Calculated properties

According to r²SCAN, tetragonal PaRe2 (space group I4_1/amd, no. 141) has a density of 17.93 g/cm³, an energy above competing phases of 10 meV/atom, a cohesive energy of 7.34 eV/atom and a states at Fermi level of 1.09 per eV per atom.
According to r²SCAN+rVV10, for the best-conducting or the mean polarisation, monoclinic yttrium monocarbide (space group C2/m, no. 12) has an energy of the lowest plasmon for the best-conducting or the mean polarisation of 13.83 eV.
At the r²SCAN level, tetragonal SiTh2 (space group I4/m, no. 87) shows a net magnetic moment of 0.00 μB per atom.
At the r²SCAN, of the electrons alone, at long wavelengths level, cubic calcium silicofluoride (space group Fm-3m, no. 225) shows a refractive index of 1.335 and a birefringence of 0.000.
At the r²SCAN level, double perovskite strontium zinc tungstate (space group P2_1/c, no. 14) shows a volume of 12.5 Å³ per atom. Measurements on Sr2ZnWO6 (P21/c) find a volume of 12.52 Å³/atom (diffraction).
According to HSE, tetragonal CuGaS4Zn2 (space group I-4, no. 82) has a formation energy of -0.85 eV per atom.
According to r²SCAN+rVV10, K2Cu3S3 (space group P-62m) has a density of 3.24 g/cm³, an energy above competing phases of 75 meV/atom, a cohesive energy of 3.64 eV/atom and a states at Fermi level of 0.22 per eV per atom.
According to HSE, Na4Ag2Se3 (space group Immm) has a net magnetic moment of 0.00 μB per atom.
At the Boltzmann equation in r²SCAN+rVV10 level, HfTiCl4 (space group Pmmn) (temperature: 300) shows a mean lattice thermal conductivity at 300 K by the Boltzmann equation in r2SCAN of 16.86 W/(m K), a lattice thermal conductivity in its worst direction at 300 K by the Boltzmann equation in r2SCAN of 1.33 W/(m K), a ratio of the best direction's lattice thermal conductivity to the worst's at 300 K by the Boltzmann equation in r2SCAN of 22.16, a mean width of the phonons, as a share of their frequency, at 300 K by the Boltzmann equation in r2SCAN of 0.5 % and a share of the lattice thermal conductivity that is tunnelling between modes at 300 K by the Boltzmann equation in r2SCAN of 0.0 %.
According to linear response in PBEsol, orthorhombic AgAuBa2 (space group Amm2, no. 38) has an electron-phonon coupling λ of 0.30.
At the r²SCAN+U+rVV10 level, rhombohedral thallium niobate (space group R-3, no. 148) shows a net magnetic moment of 0.00 μB per atom.
At the r²SCAN+rVV10 level, monoclinic magnesium metavanadate (space group C2, no. 5) shows a shear modulus of 6.2 GPa and a Young's modulus of 15.9 GPa.
At the r²SCAN level, tetragonal lead(II) tungstate (remark: without LO-TO splitting) shows a highest zone-center phonon frequency of 918 cm⁻¹. In experiments on it, the highest zone-centre phonon is 906 cm⁻¹ (scheelite, 300 K, Raman scattering).
According to GGA-PBEsol, filled skutterudite As12Ru4Sr has a mean linear thermal expansion at 300 K in the full quasi-harmonic approximation by PBEsol of 9.0 10⁻⁶/K and a share of the other modes' expansion at 300 K that stiffening modes cancel, by PBEsol of 0.0 %.
At the r²SCAN level, RaBaNb2O7 (space group Cmc21) shows a calculated least direct gap of 3.61 eV.
At the r²SCAN+rVV10, for the best-conducting or the mean polarisation level, TlIBr (space group I4/mmm) shows an energy of the lowest plasmon for the best-conducting or the mean polarisation of 2.52 eV.
At the r²SCAN's bands fitted to HSE06's (with spin-orbit coupling) level, trigonal CoLiS2 (space group P-3m1, no. 164) (temperature: 300, bands: hse06, carriers: holes, doping: 19) shows a band gap of the bands used, in HSE06 with spin-orbit coupling of 1.78 eV.
According to GGA-PBEsol, tetragonal AgAu2Li (space group P4/mmm, no. 123) (wavelength: 633, thickness: 10) has a yellowness b* of 21, a chroma C* of 23, a share of sunlight that a flat surface absorbs of 22 %, a transmittance of daylight through a film 10 nm thick of 53 %, a width of the hyperbolic range of photon energy of 0.00 eV and a contrast of the reflectance between polarisations at 633 nm of 8 points.
According to r²SCAN, SrCaPb2S4 (space group P21/m) has a mean mass of the heavier carrier of 0.25 mₑ.
At the r²SCAN level, monoclinic F8Lu2Pb (space group C2/m, no. 12) shows a formation energy of -3.90 eV per atom.
At the r²SCAN, averaged at 300 K level, BaTeO3 (space group R3m) shows a mean hole mass of 1.21 mₑ.
According to r²SCAN, rhombohedral lithium aluminum disulfide (space group R-3m, no. 166) has a volume of 15.9 Å³ per atom.
At the r²SCAN level, rhombohedral InP2SrZn (space group R-3m, no. 166) shows a volume of 23.4 Å³ per atom.
According to r²SCAN, Ba2HfTiO6 (space group Fm-3m) has a density of 7.29 g/cm³, an energy above competing phases of 5 meV/atom and a cohesive energy of 6.74 eV/atom.